DFT results

PBE run on potassium platinum carbide K2PtC2 (space group P-3m1, no. 164) (remark: without LO-TO splitting) finished: maximum zone-center phonon frequency (no LO-TO splitting) = 1782 cm-1 [observed: highest zone-centre phonon 1840 cm⁻¹ (powder, Raman)]
r2SCAN run on stannite Cu2MnSnS4 (space group I-42m, no. 121) finished: near-Fermi-level density of states (DOS, window half-width ≈ 0.2 eV) = 0.057 states/eV per atom, spin polarization P close to the Fermi level = 35.85 %, maximum site-projected spin moment = 4.021 Bohr magnetons [observed: ordered moment 4.28 μB (for Mn, at 2 K, by neutron diffraction, on a single crystal)]
PBE run on cesium thallium chloride CsTlCl3 (space group Fm-3m, no. 225), uniaxial strain ε = +2% along [111] finished: computed smallest direct gap = 1.552 eV
PBEsol run on BaTlSiH (space group P3m1, no. 156) (remark: doubtful) finished: mean first-shell distance ⟨R⟩ for the Tl site = 2.091 angstrom
r2SCAN run on LiTaTeO6 (space group Imma) finished: hole conductivity effective mass (directional harmonic mean) = 1.343 m₀
PBEsol run on In6GaSb2As5 (space group R3m, no. 160) finished: E_f = -0.14 eV per atom
PET-OMat-S (machine-learned potential) run on LaTiO2S (space group P4/mmm, no. 123) finished: compression modulus = 135 GPa
SevenNet-l3i5 (machine-learned potential) run on indium gallium aluminum arsenide In2GaAl3As6 (space group Cm, no. 8), (010)-plane biaxial strain: +2% finished: strain energy = 6.927 meV per atom, average in-plane normal stress (+ tensile, − compressive) = 2.146 GPa
PBEsol run on K3BaSe2Br (space group P4/mmm, no. 123) (remark: doubtful) finished: static dielectric constant = 8.9
PBEsol+D3 run on magnesium zinc oxide Mg4Zn3O7 (space group R3m, no. 160), 4 GPa finished: computed smallest direct gap = 2.390 eV
PBE+U run on lanthanum thallium vanadium oxide La2Tl2V3O10 (space group I4/mmm, no. 139) finished: length of lattice vector a = 3.952 angstrom, c = 30.88 angstrom
r2SCAN run on titanium zirconium tantalum silicide TiZr2Ta5Si4 (space group Cmm2, no. 35) finished: average volume per atom = 16.7 Å³/atom
LDA run on 1T-NbS2 finished: near-Fermi-level density of states (DOS, window half-width ≈ 0.2 eV) = 0.629 states/eV per atom, avg. Fermi velocity vF = 4.262 10⁵ m/s
PET-MAD-S 1.6 (machine-learned potential) run on In7PAs6 (space group R3, no. 146) finished: E_f = -0.38 eV per atom
r2SCAN run on Cs2FeGe2O6 (space group C222_1, no. 20) finished: total magnetic moment per atom = 0.36 μB/atom
PBE+D3(BJ) run on zinc tin oxide ZnSnO2 (space group P4mm, no. 99), 4 GPa finished: length of lattice vector a = 3.834 angstrom, c = 4.020 angstrom, crystal density = 6.074 g/cc, mean nearest-neighbour (NN) spacing = 2.058 angstrom, distance from oxygen to the closest atom in its first coordination shell = 2.008 angstrom, longest O bond length in the first coordination shell = 2.209 angstrom
PBE run on CdZnSSe (space group P3m1, no. 156) finished: length of lattice vector a = 4.108 angstrom, c = 13.59 angstrom, crystal density = 4.831 g/cc, mean nearest-neighbour (NN) spacing = 2.467 angstrom
vdW-DF2 run on CuSbCl4 (space group P2/m, no. 10) finished: average volume per atom = 26.0 Å³/atom
PBE run on mercury tin sulfide HgSn4S5 (space group I4/mmm, no. 139) finished: E_f = -0.33 eV per atom
LDA run on lithium gallium chloride LiGaCl4 (space group C2/m, no. 12) (remark: doubtful: it includes the strain energy of another functional's geometry) finished: E_f = -1.51 eV per atom
PBE run on tantalum sulfide TaS2, freestanding sheet finished: WF = 5.89 eV
PBE+D3(BJ) run on AlB3N4 (space group P-6m2, no. 187), 6 GPa finished: length of lattice vector a = 2.689 angstrom, c = 11.60 angstrom, crystal density = 2.639 g/cc, mean nearest-neighbour (NN) spacing = 1.553 angstrom, distance from nitrogen to the closest atom in its first coordination shell = 1.553 angstrom, longest N bond length in the first coordination shell = 1.553 angstrom
EAM (force field) run on Fe-Pt-Ni compound Fe2PtNi (space group Pmmm, no. 47) (remark: without LO-TO splitting) finished: maximum zone-center phonon frequency (no LO-TO splitting) = 280 cm-1
PBEsol run on CdTiCl6, sheet, +2.4% biaxial strain in its plane finished: wavenumber of the lowest-lying optical phonon at the Brillouin zone centre (negative if imaginary) = 39.28 cm-1